When unstrained IrO2 (P42/mnm) is measured, the volume is 10.68 Å³/atom (diffraction). PBEsol gives rutile-type IrO2 (+2.4% biaxial strain parallel to (001)) an atomic volume of 10.8 A^3/atom. In the lab, unstrained BaTe (Fm-3m) shows a volume of 42.62 Å³/atom (diffraction). PET-MAD-S 1.6 (machine-learned potential) gives rock-salt BaTe (No. 225) (+0.75% uniaxial deformation along [001]) an atomic volume of 43.9 A^3/atom. PBE predicts that half-Heusler TiNiGe (F-43m) has an atomic volume of 15.1 A^3/atom. As measured, Si (Fd-3m) at ambient pressure has a volume of 20.02 Å³/atom (298 K, diffraction). PBE predicts that diamond cubic Si (No. 227) (at 8 GPa) has an atomic volume of 18.9 A^3/atom. When HfGeS (P4/nmm) is measured, the volume is 17.25 Å³/atom (diffraction). PET-OMAD-S (machine-learned potential) predicts that HfGeS (No. 129) has an atomic volume of 16.9 A^3/atom. PET-OMAD-S (machine-learned potential) gives YZrB4 (No. 47) an atomic volume of 10.9 A^3/atom. r2SCAN gives NbAgCuAl (No. 99) an atomic volume of 15.2 A^3/atom. In experiments on unstrained Li3P (P63/mmc), the volume is 14.63 Å³/atom (167 K, diffraction). MS2 gives hexagonal Li3P (P63/mmc) (-1% biaxial strain in the (0001) plane) an atomic volume of 14.2 A^3/atom.